At the HSE06 level, rock salt thallium bromide (lattice fixed to that of TlCl) shows a theoretical smallest direct gap of 2.398 eV. Experimentally, unstrained TlBr (Pm-3m) has a smallest direct gap of 3.05 eV (optical).
According to PBE+D3(BJ), Li3LaBi2 [P-3m1] (-1% biaxial strain in the (0001) plane) has a volume of 23.0 Å³ per atom. When unstrained Li3LaBi2 (P-3m1) is measured, the volume is 24.06 Å³/atom (200 K, diffraction).
According to PBE, MoCrC2 [#166] has a density of 7.437 g/cm³, a mean distance to the nearest neighbour of 2.105 Å, a lattice constant a of 3.029 Å, a lattice constant c of 14.49 Å and a mean distance from the Cr site to its 6 nearest neighbours of 2.084 Å.
At the PET-MAD-S 1.6 (machine-learned potential) level, SrMg2Bi2 [P-3m1] shows a shear modulus (Hill average) of 22.52 GPa, a Young's modulus (Hill average) of 55.24 GPa, an elastic constant C11 of 65.23 GPa, an elastic constant C12 of 21.08 GPa, an elastic constant C13 of 17.37 GPa and an elastic constant C33 of 61.08 GPa.